DFT results

Compound  Symmetry  System  Method  Remark  Work function [eV]  measured
(010) VCoSi surface  Pnma  5.3 Å film  DFT (LDA)  -  4.97  -
(001) orthorhombic NiGe surface  Pnma  11.7 Å film  DFT-PBEsol  -  4.48  -
Pd2Co3NiO6  C2/m  (100) surface, 7.1 Å film  DFT-PBE  -  4.94  -
(001) rock-salt HfN surface  Fm$\bar{3}$m  11.3 Å film  DFT-PBE  -  2.30  HfN (Fm-3m): work function = 3.7 eV
YAs  -  (001) film, about 12 Å thick, with Lu for the outermost Y  DFT-PBEsol  -  4.23  -
TiSnS$_2$Se$_2$  P2/m  sheet, 1 layer  PBE+D3(BJ)  -  5.83  -
WZrSi$_2$  -  (010) film, about 10 Å thick (on the ordered crystal's own axes), with Hf for the outermost Zr  DFT-PBE  -  3.67  -
(0001) Hf surface  P6/mmm  16.2 Å film  DFT (LDA)  -  3.50  Hf (P63/mmc): work function = 3.53 eV (thermal work function, thermionic)
(10$\bar{1}$0) IrPd$_3$ surface  P$\bar{3}$m1  4.7 Å film  DFT (LDA)  -  5.65  -
(110) B2 NiAl surface  Pm$\bar{3}$m  14.2 Å film  DFT (LDA)  -  4.87  work function = 4.8 eV (single crystal, (110) face)
ScAuGe  F-43m  (110) surface, 6.7 Å film  DFT-PBE  -  4.36  -
(10$\bar{1}$0) hcp Cu surface  -  13.1 Å film  DFT-PBE  -  4.66  Cu (Fm-3m): work function = 4.5 eV (approximate)
NiPd  -  (110) film, about 8 Å thick ({100} on the underlying cubic axes), with Au for the outermost Ni  optB88-vdW  -  5.53  -
CdIn  P4/nmm  (110) surface, 8.9 Å film  DFT-PBEsol  -  4.08  -
(100) LaCo$_2$B$_2$ surface  I4/mmm  3.6 Å film  DFT (r2SCAN)  -  3.43  -
(111) NiCu$_2$ surface  Fm$\bar{3}$m  19.0 Å film  DFT (LDA)  -  5.38  -
ScNbSe$_2$Te$_2$  Pmn2$_1$  sheet, 1 layer  rVV10  -  5.11  -
ZrTi2C3  P-3m1  (10-10) surface, 8.2 Å film  DFT (r2SCAN)  -  4.06  -
(11$\bar{2}$0) SrAl$_2$Si$_2$ surface  P$\bar{3}$m1  6.3 Å film  DFT-PBE  -  3.80  -
(010) PdNiGe$_2$ surface  Pmc2$_1$  18.0 Å film  DFT (r2SCAN)  -  4.25  -
(100) Y$_3$Ru surface  Pnma  3.6 Å film  r2SCAN+rVV10  -  2.80  -
CoPd  Pmmn  (100) surface, 7.9 Å film  DFT (r2SCAN)  -  4.41  -
TiTe$_2$  R3m  sheet, 4 layers  rev-vdW-DF2  doubtful  5.36  TiTe2 (1T-CdI2 type, P-3m1): work function = 5.5 eV ((001) face, very-low-energy electron diffraction)
MnNbAs2  P-3m1  (11-20) surface, 3.4 Å film  DFT-PBEsol  -  5.00  -